First-principles data

Crystal  Space group  Case  Functional  Remark  Result  measured
KV2O4(IO3)3  Ima2  -  HSEsol  -  theoretical band gap 2.74 eV  -
Ba2GdInTe5  Cmc21  -  HSE06+D3  -  theoretical band gap 1.32 eV  -
thenardite (Na2SO4)  Fddd  on the r2SCAN structure  r²SCAN with independent particles and HSE06's gap, at long wavelengths  -  refractive index 1.51; birefringence 0.0121  refractive index = 1.485 (at 589 nm), size of the birefringence = 0.015 (thenardite, single crystal, at 589 nm)
cubic vacancy-ordered double perovskite Rb2TeI6  -  -  BEEF-vdW  -  lattice constant a 12.024 Å  -
green phase BaTm2CuO5  -  -  DFT-PBEsol  4f moments left out  spin moment of Cu 0.53 μB  -
CuAl2-type Fe2B  -  -  r²SCAN+rVV10  -  magnetic moment 1.54 μB/atom  saturation moment per atom = 1.27 μB (CuAl2 type)
Ca5(PO4)3F  P63/m  -  rVV10  -  formation energy -3.15 eV/atom  formation enthalpy = -13744 kJ/mol for Ca10(PO4)6F2 (apatite, 298.15 K)
francisite (BiCu3O2(SeO3)2Cl)  -  -  BLYP  -  formation energy -0.81 eV/atom  -
L21 Ni2VGa  -  -  AM05  -  spin moment of Ni 0.00 μB; spin moment of V 0.00 μB  -
FeSi-type OsSi  P213  -  optB86b-vdW  -  volume 13.6 Å³/atom  volume = 13.22 Å³/atom (diffraction)
spinel-type K2Hg(CN)4  -  -  r²SCAN+rVV10  -  lattice constant a 12.714 Å  a = 12.79 Å (H1_1 (spinel type), diffraction)
filled skutterudite LaRu4Sb12  -  -  MS2  -  volume 23.6 Å³/atom  -
CsSmCdSe3  Cmcm  on the r2SCAN+rVV10 structure  mTASK  4f levels left out  theoretical band gap 3.79 eV  band gap = 2.45 eV (single crystal, (001) face)
Mn3O4  I41/amd  -  DFT-r2SCAN  -  theoretical band gap 1.17 eV  -
eitelite Na2Mg(CO3)2  -  -  r²SCAN+D3  -  bulk modulus 81 GPa  bulk modulus = 68.6 GPa (single crystal, synchrotron single-crystal XRD in a diamond-anvil cell)
Ca5(BO3)3F  Cm  -  HSE06+D3  -  theoretical band gap 6.15 eV  -